We ran GGA-PBE on CuZr (Cm) (-2% biaxial strain in the (100) plane) and found that its volume is 17 Å³/atom.
Measurements on Si3N4 (P63/m) find a volume of 10.39 Å³/atom (200 K, diffraction). When gamma-Si3N4 (Fd-3m, cubic) is calculated with SevenNet-0+D3(BJ) (machine-learned potential), the volume is 8 Å³/atom.
In the lab, Pt2KS3 (R-3m) shows a volume of 22.63 Å³/atom (diffraction). When Pt2KS3 (R-3m, rhombohedral) is calculated with MACE-MPA-0 (machine-learned potential), the volume is 24 Å³/atom.
We ran PBE+U on Co5CdO8 (F-43m) and found that its volume is 10 Å³/atom.
We ran LDA on ZrSi3O8 (Fmm2) and found that its volume is 20 Å³/atom.
We ran GFN1-xTB (tight binding) on SiSn (F-43m) and found that its volume is 27 Å³/atom.
We ran GGA-PBEsol on SnHf2O6 (P-3m1, trigonal) (pressurized to 10 GPa) and found that its volume is 10 Å³/atom.
We ran GGA-PBEsol on HSbTe3 (R-3) and found that its volume is 25 Å³/atom.
In the lab, unstrained SnO (P4/nmm) shows a volume of 18.13 Å³/atom (296 K, diffraction). When SnO (Pmn21, orthorhombic) (under uniaxial strain of -1% in the [001] direction) is calculated with PBE+D3(BJ), the volume is 19 Å³/atom.
When In5AlN6 (P-4m2) (+0.75% biaxial strain in the (001) plane) is calculated with r²SCAN, the volume is 15 Å³/atom.
When GaInN2 (P-4m2, tetragonal) (-3% isotropic strain within the (001) plane) is calculated with GGA-PBEsol, the volume is 13 Å³/atom.
We ran MACE-MPA-0 (machine-learned potential) on Ga2YN3 (Immm, orthorhombic) and found that its volume is 12 Å³/atom.
When NbZrCN (P4mm, tetragonal) (under uniaxial strain of +1.5% in the [001] direction) is calculated with MACE-MPA-0 (machine-learned potential), the volume is 12 Å³/atom.
When Ge3N4 (I-43d, cubic) is calculated with PET-MAD-S 1.6 (machine-learned potential), the volume is 11 Å³/atom.
Experiment gives Pt3Sc (Pm-3m) a volume of 15.50 Å³/atom (diffraction). When Cu3Au-type Pt3Sc is calculated with r2SCAN+rVV10, the volume is 16 Å³/atom.
We ran rev-vdW-DF2 on AlBN2 (P3m1, trigonal) (pressurized to 4 GPa) and found that its volume is 8 Å³/atom.
When InAl3O6 (Cm) is calculated with GGA-PBE, the volume is 11 Å³/atom.
When NbWAl10 (R-3) (-1% uniaxial strain along [0001]) is calculated with PET-OMat-S (machine-learned potential), the volume is 16 Å³/atom.
Experimentally, PtSi (Pnma) has a volume of 14.79 Å³/atom (diffraction). When PtSi (P63mc) is calculated with PET-MAD-S 1.6 (machine-learned potential) (remark: doubtful: it relaxed to a cell whose proportions differ from the given one's by over 8%), the volume is 20 Å³/atom.
We ran MACE-MPA-0 (machine-learned potential) on YVTe4 (P-6m2) (at 1.5 GPa) and found that its volume is 30 Å³/atom.
We ran GGA-PBEsol on Hf3Zr3Al2N2 (Amm2) and found that its volume is 17 Å³/atom.
We ran PET-OMat-S (machine-learned potential) on CdZnYEr (F-43m, cubic) and found that its volume is 24 Å³/atom.
When Hf3Si3N8 (R-3m, rhombohedral) is calculated with GGA-PBE, the volume is 11 Å³/atom.
We ran GGA-PBE on AuAg9In2 (Cmmm) and found that its volume is 19 Å³/atom.